Computed values

1. CdI2-type PdTe2: DFT-PBE volume 25.6 Å³/atom; vs measured: volume 23.90 Å³/atom (113 K, diffraction)
2. GaAlP2 in R3m: DFT-PBEsol volume 20.3 Å³/atom
3. Hf3NbN4 in C2/m, -2.4% biaxial strain in the (010) plane: DFT-PBEsol calculated band gap 0.00 eV
4. orthorhombic Cu2InAlO4 in Imm2, +1% (100) biaxial strain, out-of-plane dimension fixed: DFT-PBE energy relative to the unstrained cell 2.695 meV/atom, mean in-plane stress, positive in tension 3.802 GPa
5. In5AlP6 in P-4m2, -1.2% uniaxial strain along [001]: DFT-PBE hole mass (harmonic mean over directions) 0.158 m_e, energy relative to the unstrained cell 0.655 meV/atom, uniaxial stress, positive in tension -0.673 GPa
6. trigonal RuIr2Si6 in P-3m1: DFT (LDA) calculated band gap 0.00 eV
7. CaCu5-type LaCo5, uniaxial [1-100] strain of -0.5%: DFT-PBEsol density of states within about 0.2 eV of the Fermi level 1.582 states/eV per atom, spin polarisation near the Fermi level -79.80 %, largest spin moment on one atom 1.446 μB, energy relative to the unstrained cell 0.075 meV/atom, uniaxial stress, positive in tension -0.427 GPa; vs measured: unstrained LaCo5 (P6/mmm): ordered moment 1.76 μB (for Co, 293 K, time-of-flight neutron powder diffraction)
8. trigonal ZnS in P3m1, under +2.25% shear between [1-100] and [11-20]: Stillinger-Weber (force field) energy relative to the unstrained cell 0.704 meV/atom, shear stress 0.515 GPa
9. monoclinic Zn2As2O7 in C2/m, +2% [010] uniaxial strain, lateral dimensions fixed: DFT (r2SCAN) mean distance to the nearest neighbour 1.758 Å, shortest distance from O to its first shell of neighbours 1.689 Å, longest distance from O to its first shell of neighbours 1.719 Å
10. Na2O in Pn-3m, at 2 GPa: DFT (LDA) mean electron effective mass 0.23 m_e
11. tetragonal Pb4SeSTe2 in P4/mmm: DFT (LDA) formation energy -0.46 eV/atom
12. monoclinic BaSb2 in P2_1/m, uniaxial [010] strain of +3%: PET-MAD-S 1.6 (machine-learned potential) energy relative to the unstrained cell 4.102 meV/atom, uniaxial stress, positive in tension 1.222 GPa